GaAlInScO6 (R3), -1.5% biaxial strain in the (0001) plane / vdW-DF / conduction-band effective mass: 0.37 m_0
ZnCdMgO3 (P3m1), +1% biaxial strain in the (11-20) plane / LDA / volume per atom: 10.6 Å³ per atom
Pd2Si (P63/mmc), at 16 GPa / PBE / electronic DOS in a window of about ±0.2 eV centered on the Fermi energy: 0.419 states/eV per atom
MoWSe2Te2 (P-6m2), +0.75% uniaxial strain along [1-100] / rVV10 / computed E_gap: 0.65 eV
NaSi2N3 (Cmc21) / PBEsol / volume per atom: 10.6 Å³ per atom [experiment: volume = 10.59 Å³/atom (293 K, diffraction)]
Ge5Si9 (C2), +0.8% biaxial strain in the (001) plane / Tersoff (force field) / volume per atom: 21.1 Å³ per atom
β-cristobalite SiO2 (Fd-3m) / PBE+D3(BJ) / computed E_gap: 6.37 eV [experiment: SiO2 (phase not stated): band gap = 8.8 eV]
Al4CuRh (I422) / rSCAN / electronic DOS in a window of about ±0.2 eV centered on the Fermi energy: 0.368 states/eV per atom